compound; space group; case; method; remark; magnetic moment [μB per atom]; measured
LaO₆RuSb; P312, no. 149; -; r²SCAN+D3(BJ); -; 0.22; -
(001)-oriented Cl₃MnTl surface; Pnma, no. 62; 14.4 Å film; PBEsol; -; 1.00; -
Fe₃Gd₄MnSi₄; I4̄2m, no. 121; -; PBEsol; -; 2.54; -
(001)-oriented MnSbTe surface; P2₁/c, no. 14; 8.9 Å film; PBEsol; doubtful; 0.62; -
(110)-oriented Ba₂O₆OsY surface; Fm3̄m, no. 225; 11.8 Å film; PBEsol; not the ground state; 0.20; -
CoLi₂MgN₂; R3m, no. 160; -; LDA; not the ground state; 0.27; -
Co₂Fe₃Pt₅; P2/m, no. 10; -; PBEsol; -; 1.43; -
GdGePd₂Si; Cmcm, no. 63; -; HISS; -; 1.43; -
CoPd₁₂Rh₂; C2/m, no. 12; -; r²SCAN+rVV10; doubtful: the cells may be in different spin or electronic states, so their differences needn't come from the stated change; 0.63; -
AlB₂Fe₂; Cmmm, no. 65; -; optB88-vdW; -; 0.47; saturation moment per atom = 0.5 μB (orthorhombic AlFe2B2 type, powder, SQUID magnetometry)
Fe4Co3; R-3m; (0001) surface, 17.0 Å film; HSEsol; -; 2.53; -
(110)-oriented CrCs₄Te₄ surface; I4̄2m, no. 121; 5.3 Å film; HSE06; -; 0.22; -
Fe3Co2Ni3; P4mm; (110) surface, 3.4 Å film; PBEsol; -; 1.81; -
CrS₅SeTa₂; Cm, no. 8; -; HSE06+D3(BJ); -; 0.22; -
(101)-oriented MnSb₂Zr₅ surface; I4/mcm, no. 140; 12.2 Å film; PBEsol; -; 0.09; -
Al₂Co₂NbPt₂Ti; C222, no. 21; -; AM05+SOC; -; 0.13; -
La3Cu2Sn2; Immm; (100) surface, 4.4 Å film; LDA; -; 0.00; -
CuMnTe₃Y; Cmcm, no. 63; 2D form, 1 layer; r²SCAN+rVV10; -; 0.83; -
(110)-oriented Co₃Ga₂ surface; P4/mmm, no. 123; 5.9 Å film; HSE06; doubtful: the cells may be in different spin or electronic states, so their differences needn't come from the stated change; 0.96; -
CoGaGe; P4/nmm; -; HSE06; -; 0.26; -
(0001)-oriented Co₃Ta surface; P6₃/mmc, no. 194; 4.1 Å film; HSE03; -; 0.72; -
(001)-oriented wolframite-type FeO₄V surface; P2/c, no. 13; 4.8 Å film; PBEsol; not the ground state; 0.83; -
FeGa₂Ni₅; I4/mmm, no. 139; -; HSE06; -; 0.73; -
As₃BaMn₃; P6₃/m, no. 176; -; PBEsol; -; 0.17; -